Computed values

tetragonal TiPt7 (space group I4/mmm), under biaxial strain of +1% in the (001) plane
functional: r²SCAN
a-axis length: 3.973 Å
unit cell dimension c: 15.56 Å
crystal density: 19.12 g/cm^3
mean nearest-neighbour distance: 2.743 Å
minimum first-shell distance around Ti: 2.728 Å
longest Ti–X distance (X = first-shell neighbor): 2.809 Å

tetragonal V2Ru4ZnSi (space group P4/nmm)
functional: r²SCAN
average volume per atom: 13.1 Å^3/atom

monoclinic Pb2Ti4O9F2 (space group C2/m)
functional: LDA
electron effective mass: 1.64 m_0

AuCl3 (space group P21/c), +1% biaxial strain in the (001) plane
functional: r2SCAN+D3(BJ)
a-axis length: 6.537 Å
b-axis length: 11.05 Å
unit cell dimension c: 6.303 Å
crystal density: 4.819 g/cm^3
mean nearest-neighbour distance: 2.283 Å
minimum first-shell distance around Au: 2.258 Å
experimental value: AuCl3 (P21/c): a = 6.57, b = 11.04, c = 6.44 Å (X-ray cell quoted from Acta Cryst. 11, on the paper's own axes); unstrained AuCl3 (monoclinic, P21/c): density = 4.7 g/cm³ (298 K)

tetragonal EuLi4P3 (space group P4/mmm)
functional: r²SCAN
bulk modulus B: 46 GPa

Fe3MnSi4 (space group R3)
functional: PBEsol
magnetic moment per atom: 0.11 μB per atom

tetragonal ordered TiCuGe0.5Si0.5Sb (space group P-4m2), with the lattice vectors of Zr2Cu2GeSiSb2
functional: PBEsol
elastic stiffness constant C33: 82.87 GPa
elastic stiffness constant C44: 40.40 GPa
ν_H: 0.286
polycrystalline longitudinal sound velocity: 4.287 km/s
speed of sound (shear waves, polycrystal): 2.345 km/s
Debye temperature derived from elastic moduli: 297.6 K

Tl2SCl4Br2 (space group I4/mmm)
functional: LDA
elastic stiffness constant C33: 53.24 GPa
elastic stiffness constant C44: 21.29 GPa
ν_H: 0.312
polycrystalline longitudinal sound velocity: 3.192 km/s
speed of sound (shear waves, polycrystal): 1.668 km/s
Debye temperature derived from elastic moduli: 193.4 K

tetragonal Be12V (space group I4/mmm)
functional: r²SCAN
enthalpy of formation: -0.11 eV atom⁻¹

hexagonal platinum monogermanide (PtGe) (space group P63/mmc), with the lattice vectors of NiGe
functional: MS2
density of states within about 0.2 eV of the Fermi energy: 0.259 states/eV per atom

trigonal W2ZrS5Te (space group P3m1)
functional: HSE06+D3(BJ)
average volume per atom: 19.0 Å^3/atom

orthorhombic W3SeS (space group Cmcm)
functional: rev-vdW-DF2
remark: doubtful
density of states within about 0.2 eV of the Fermi energy: 0.728 states/eV per atom